Calculated properties

| formula | symmetry | case | method | remark | result | experiment |
|---|---|---|---|---|---|---|
| Ca3SiO | Imma, No. 74 | -1% [100] uniaxial strain | DFT-PBEsol | - | mean atomic volume 20.2 Å³ per atom | unstrained Ca3SiO (Pnma): volume 20.98 Å³/atom (diffraction) |
| Ta5Nb4 | I4/mmm | +3% uniaxial strain along [001] | DFT-r2SCAN | - | near-Fermi-level density of states (DOS, window half-width ≈ 0.2 eV) 1.362 states/eV per atom; elastic strain energy 7.901 meV per atom; σ (uniaxial, tension positive) 4.702 GPa | - |
| CrRu3 | Pm-3m | - | MS-PBEl | - | E_f 0.16 eV/atom | - |
| WIr3Co2 | C2/m, No. 12 | - | DFT-PBEsol | - | near-Fermi-level density of states (DOS, window half-width ≈ 0.2 eV) 1.149 states/eV per atom; DOS spin polarization near E_F -21.49 %; maximum atom-resolved spin moment 1.059 Bohr magnetons | - |
| MnGa2Al6 | P-62m, No. 189 | +2% [0001] uniaxial strain | WC | doubtful | near-Fermi-level density of states (DOS, window half-width ≈ 0.2 eV) 0.355 states/eV per atom | - |
| CdCuMg2O4 | Pmm2 | - | rev-vdW-DF2 | - | E_f -1.58 eV/atom | - |
| NdNiAl2 | Cmcm, No. 63 | -1% [001] uniaxial strain | PET-OMat-S (machine-learned potential) | - | mean atomic volume 19.0 Å³ per atom | - |
| BeSnPSb | Cc | - | PET-MAD-S 1.6 (machine-learned potential) | - | bulk modulus 61 GPa | - |
| Ta12RhAuSb2 | Pmm2 | -0.8% biaxial strain in the (001) plane | MS-B86bl | - | computed electronic band gap 0.00 eV | - |
| CdMnSi | P4/nmm, No. 129 | - | SevenNet-0 (machine-learned potential) | not the ground state; doubtful: it relaxed to a cell whose proportions differ from the given one's by over 8%; without LO-TO splitting | highest Γ-point phonon frequency 340 cm⁻¹ | - |
| Mo3Ir2Ni | P-6m2, No. 187 | - | DFT-r2SCAN | - | E_f -0.04 eV/atom | - |
| TiW2Mo4Al | R3m, No. 160 | +1% [0001] uniaxial strain | PET-OMat-S (machine-learned potential) | - | mean atomic volume 15.8 Å³ per atom | - |